Computed values

PbGeSi6C6Sn2 (Pm) | GGA-PBEsol | electronic density of states near the Fermi level (within about 0.4 eV): 0.166 states/eV per atom
VCr2O6 (P42/mnm), (001) surface, 8.6 Å film | RPBE | work function φ: 4.3 eV
monoclinic Ta5NbS4O4 (Pm, monoclinic) | GGA-PBE | density: 8.341 g/cc | average nearest-neighbor distance: 2.252 Å | a-axis lattice constant: 8.975 Å | unit cell dimension b: 3.139 Å | lattice parameter c: 9.143 Å | angle between the a and c axes of the conventional cell: 113.1 degrees
MgPbSSe (R3m) | GGA-PBEsol | C13: 46.40 GPa | C33: 104.0 GPa | C44: 41.68 GPa
W2ReS5Se, nanosheet | GGA-PBEsol | average nearest-neighbor distance: 2.403 Å | thickness between the outermost atoms: 3.405 Å | a-axis lattice constant: 3.139 Å | unit cell dimension b: 16.20 Å | mean separation ⟨d⟩ between tungsten and its 6 closest neighbors: 2.411 Å
L21 LuAu2In, Zn atom occupying an Au lattice site, 1 out of 16 | r²SCAN | a-axis lattice constant: 6.855 Å | mean distance between the dopant and its 8 nearest neighbours: 2.980 Å | relative change in mean atomic volume: -0.331 %
orthorhombic TiGeO4 (Cmmm, orthorhombic), neutral Ge vacancy, 24-atom host supercell, chemical potentials taken from the elemental phases | DFT-LDA (remark: doubtful: it includes the strain energy of another functional's geometry) | ΔEf: 10.8 eV
CdI2-type magnesium dichloride, Au atom occupying a Mg lattice site, 1 out of 9 | PBE+D3(BJ) | total spin moment per cell: 1 μB | maximum site-projected spin moment: 0.436 μB
Zr3Si2 (P4/mbm), (100) surface, 7.1 Å film | DFT-LDA (remark: doubtful: it includes the strain energy of another functional's geometry) | surface energy σ: 2.5 J/m^2
Ta3NbN4 (C2) | r²SCAN | atomic volume: 11 Å³/atom
tetragonal copper(II) oxide (101) (P42/mmc, tetragonal), t_film = 5.0 Å | GGA-PBEsol | work function φ: 5.7 eV [experiment: CuO (C2/c): work function = 5.34 eV (photoemission)]
trigonal GaAlNP (P3m1, trigonal) | GGA-PBEsol | a-axis lattice constant: 3.498 Å | lattice parameter c: 5.823 Å
3C-SiC (F-43m) | optB88-vdW | atomic volume: 10 Å³/atom [experiment: volume = 10.35 Å³/atom (diffraction)]
WC-type tantalum mononitride, O atom occupying a N lattice site, 1 out of 18 | GGA-PBE (remark: doubtful: it includes the strain energy of another functional's geometry) | substitution energy E_sub: -0.4 eV
elemental silver | PET-OMat-S (machine-learned potential) | atomic volume: 18 Å³/atom [experiment: volume = 17.06 Å³/atom (diffraction)]
cubic CsRbScInF6 (F-43m, cubic) | SevenNet-0 (machine-learned potential) | ω_max(Γ) of the simulation cell: 486.1 1/cm